compound & space group & measured & method & theoretical band gap [eV] \\
\hline
Ti$_2$Ba$_2$SiO$_8$ & No. 7 & - & PBE0 & 6.3 \\
MgZrN2 & I41/amd & - & DFT-HSE06 & 1.6 \\
Na$_4$Sn$_4$C$_6$O$_{12}$F$_6$ & No. 2 & - & DFT-HSE06 & 3.4 \\
CdTl$_2$Se$_4$ & No. 82 & band gap 0.84 eV (thiogallate type) & DFT-HSE06 & 0.9 \\
PdHgCl$_6$ & No. 167 & - & DFT-HSE06 & 1.9 \\
Tl$_2$OHBr & No. 11 & - & G0W0 with spin-orbit coupling & 2.9 \\
In$_4$RbP$_2$ & No. 139 & - & DFT-PBEsol & 0.0 \\
SrAs$_2$ & No. 11 & - & DFT-HSE06 & 0.0 \\
ZrScGe & No. 139 & - & DFT-r2SCAN & 0.0 \\
LaBa$_2$Cl$_7$ & No. 15 & - & DFT-HSE06 & 5.6 \\
wolframite-type ScTaO4 & P2/c & - & GW (G₀W₀@r²SCAN) & 6.4 \\
TiLaKO$_4$ & No. 129 & band gap 4.09 eV (powder) & DFT-HSE06 & 4.1 \\
TiSnO4 & Pc & - & r²SCAN+rVV10 & 2.5 \\
NaBaPtH3 & P63/mmc & - & DFT-HSE06 & 1.8 \\
TiZrBa$_2$O$_6$ & No. 38 & TiZrBa2O6 (alloy, Pm-3m): band gap 3.3 eV (diffuse reflectance) & DD-r²SCANH with spin-orbit coupling & 5.1 \\
KIO4 & I41/a & - & DFT-r2SCAN & 3.1 \\